Compound; Symmetry; System; measured; Functional; Remark; Result
CsCl-type BrCs; -; -; C44 = 7.5 GPa (single crystal, 293 K, ultrasonic); optB86b-vdW; -; "elastic stiffness coefficient c33 32.3 GPa; elastic stiffness coefficient c44 10.1 GPa; elastic stiffness coefficient c66 10.1 GPa"
CsSbSe2; P21/c; geometry optimized at the r²SCAN+rVV10 level; -; QSGW with the vertex; -; calculated band-gap energy 2.51 eV
NaCl-type BrNa; -; geometry optimized at the r²SCAN+rVV10 level; electronic permittivity = 2.62 (NaCl type); r2SCAN+rVV10 with independent particles and r2SCAN+rVV10's gap; -; optical permittivity ε_opt 2.96
m-LaO4V; -; -; b = 7.276, c = 6.724 Å (monoclinic monazite, 300 K, P21/n setting, powder XRD, on the paper's own axes); r2SCAN+D3; -; "lattice constant a 6.704 Å; lattice parameter b 7.264 Å; unit-cell parameter c 8.372 Å; unit-cell angle β 125.81 deg"
BiClO2Pb; Cmcm; -; optical gap = 2.45 eV (at an unstated temperature, by diffuse reflectance, on a powder); optB88-vdW; -; calculated band-gap energy 2.10 eV
PdPb2; I4/mcm; -; Debye temperature = 152 K (calorimetric, low-temperature specific heat); vdW-DF-cx; -; "longitudinal velocity of sound 2.95 km s⁻¹; S-wave velocity V_S 1.32 km s⁻¹; θ_D 155 K"
Heusler Mn2VAl; Fm-3m; -; saturation moment per atom = 0.4575 μB (polycrystal, 5 K, SQUID VSM magnetisation); PBE0; -; total magnetic moment per atom 1.20 μ_B/atom
LiSrBO3; P21/c; -; -; PBE0; -; heat of formation -2.75 eV atom⁻¹
alpha-Cr2O3; -; -; static permittivity = 13.3; B3LYP; -; static ε_r 11.1
O4WZn; P2/c; -; -; DFT-HSE06; -; calculated band-gap energy 4.51 eV
B2BaCuO5; C2; -; volume = 13.04 Å³/atom (diffraction); r2SCAN+D4; -; average volume per atom 13.0 A^3/atom
L12 Rh3Zr; Pm-3m; -; -; r2SCAN0; -; "elastic stiffness coefficient c33 392 GPa; elastic stiffness coefficient c44 172 GPa; elastic stiffness coefficient c66 172 GPa"
Ni3S2; R32; -; -; HSE06+D3; D3 may have made this false; total magnetic moment per atom 0.00 μ_B/atom
rock-salt HNa; -; -; -; r2SCAN+D3; -; calculated smallest direct gap 5.34 eV
CrCuO2; R-3m; -; formation enthalpy = -670.8 kJ/mol (delafossite 3R, powder, 298 K, third-law analysis of literature emf data with measured heat capacity); rev-vdW-DF2; -; heat of formation -1.55 eV atom⁻¹
AsCs3; P63cm; -; a = 10.783, c = 11.147 Å (293 K, diffraction); DFT-PBEsol; -; "lattice constant a 10.642 Å; unit-cell parameter c 11.068 Å"